compound, space group, system, method, remark, result, experimental value
LiC, Immm, (001) plane strained biaxially by +4.5%, PBE+D3(BJ), without LO-TO splitting, top optical phonon 1838 cm-1, "unstrained LiC (Immm): highest zone-centre phonon 1872 cm⁻¹ (powder, Raman at room temperature)"
PtMg2, Fm-3m, -, DFT (PBE), without LO-TO splitting, top optical phonon 269 cm-1, -
CdO, P4/nmm, -, DFT-LDA, doubtful, density of states within about 0.2 eV of the Fermi level 0.137 states/eV per atom, -
NbW3C2N2, Pmm2, (001) plane strained biaxially by -2%, r2SCAN meta-GGA, -, volume 10.2 Å³/atom, -
MgMnTe2, P-4m2, under uniaxial strain of -1.2% in the [001] direction, r2SCAN meta-GGA, -, net moment 0.00 μB/atom, -
CoMn, R-3m, strained +1.2% in shear between [11-20] and [0001], DFT (PBEsol), doubtful, net moment 0.00 μB/atom, -
Fe5Ni, C2/m, -, MEAM (force field), -, shear modulus (Hill average) 69.94 GPa; Young's modulus (Hill average) 184.8 GPa; Poisson's ratio (Hill average) 0.321; longitudinal speed of sound in a polycrystal 5.765 km/s; transverse speed of sound in a polycrystal 2.958 km/s; elastic Debye temperature 434.5 K, -
CoAgNi, P3m1, under uniaxial strain of -1.5% in the [0001] direction, rev-vdW-DF2, doubtful, "density of states within about 0.4 eV of the Fermi level 1.145 states/eV per atom; largest spin moment on one atom 1.712 μB; energy relative to the unstrained cell 1.964 meV/atom; uniaxial stress, positive in tension -3.274 GPa", -
ordered CuGa0.5Al0.5O2, Pc, -, SevenNet-0 (machine-learned potential), -, energy of formation -1.55 eV/atom, -
HfGeSi4N8, I-4, under uniaxial strain of +1.5% in the [001] direction, DFT (PBE), -, calculated band gap 2.58 eV, -
AuCdSn2, P-3m1, -, DFT (PBE), -, calculated band gap 0.00 eV, -
FePd3PtNi3, P-4m2, -, DFT (PBE), -, volume 13.4 Å³/atom, -
CoMo2, Fmmm, -, DFT (PBEsol), -, lowest optical phonon at the zone centre (negative if imaginary) 126.9 cm⁻¹, -
AlNbO4, P-4m2, -, HSE06@PBE, -, calculated band gap 4.24 eV, -
Ta, Im-3m, -, DFT (PBE), -, bulk modulus 195 GPa, bulk modulus 196 GPa (298 K)
Cu2ZnSnO4, P-3m1, -, DFT (PBE), -, volume 13.7 Å³/atom, -
ordered Ga0.5Al0.5P, Pmc21, "uniaxial strain ∥ [001]: +2.4%, transverse dimensions constant", PBE+D3(BJ), -, mean electron mass 0.28 m_e, -
spinel CdGa2O4, Fd-3m, "uniaxial strain ∥ [110]: +2%, transverse dimensions constant", HSE06@PBE, -, calculated smallest direct gap 2.874 eV, "unstrained CdGa2O4 (Fd-3m): band gap 3.5 eV (powder, diffuse reflectance)"
ordered BaZr0.5Ti0.5O3, P4mm, -, DFT (PBE), -, energy of formation -3.23 eV/atom, -
AgCu2Sb, F-43m, at p = 2 GPa, DFT-LDA, -, volume 15.4 Å³/atom, -
WHfSi2O8, Imm2, +2% biaxial strain in the (001) plane, HSE06@PBE, -, calculated band gap 1.33 eV, -
ZrTi2Hf2N5, R3m, -, PET-MAD-S 1.6 (machine-learned potential), without LO-TO splitting, top optical phonon 557 cm-1, -
TaNSe, P21/c, -, r2SCAN meta-GGA, -, density of states within about 0.4 eV of the Fermi level 0.106 states/eV per atom, -
La3Fe4Al7, Immm, -, DFT (PBE), -, lattice constant a 4.204 Å; lattice constant b 9.779 Å; lattice constant c 12.65 Å, -